Simulation summary

| Crystal | Symmetry | Case | Method | V/N [Å³/atom] | experimental value |
|---|---|---|---|---|---|
| Zr$_3$ScN | Pm-3m | - | LDA | 17.8 | - |
| ThO$_2$ | Fm-3m | at 12 GPa | GGA-PBEsol | 13.6 | ThO2 (Fm-3m) at ambient pressure: volume 14.63 Å³/atom (diffraction) |